MS-PBEl predicts that tetragonal SiS2 (I-42d) ((001)-plane biaxial strain: -1.6%) has a mean atomic volume of 23.1 Å3/atom. In the lab, unstrained SiS2 (I-42d) shows a volume of 21.34 Å³/atom (diffraction).
HSE06 predicts that PbCd2STe2 (P3m1) has a calculated electronic band gap of 1.05 eV.
PET-OMat-S (machine-learned potential) gives Zr3Sn (Cmcm) (constrained to the Ti3Sn lattice) a lowest zone-centre optic mode frequency (negative when imaginary) of 88.64 cm^-1.
r2SCAN+rVV10 predicts that Ba2ZrTiSe6 (Fm-3m) has a ΔHf of -1.78 eV per atom.
PBEsol+DMFT predicts that Ca2Co3Ag (R-3m) has a maximum dynamically screened moment of a d shell in the paramagnetic state of 0.983 μ_B, a largest unscreened (instantaneous) d-shell local moment of 1.604 μ_B and a quasiparticle mass renormalisation of 3.598.
r²SCAN gives W2GaC (P63/mmc) (at 3 GPa) a mean atomic volume of 13.1 Å3/atom.
mBEEF predicts that Ba4MgS5 (R-3m) has a ΔHf of -2.15 eV per atom.
HSE06 predicts that ε-TaN (P-62m) (external pressure of 6 GPa) has a mean atomic volume of 11.1 Å3/atom. In the lab, TaN (P-62m) at ambient pressure shows a volume of 11.34 Å³/atom (diffraction).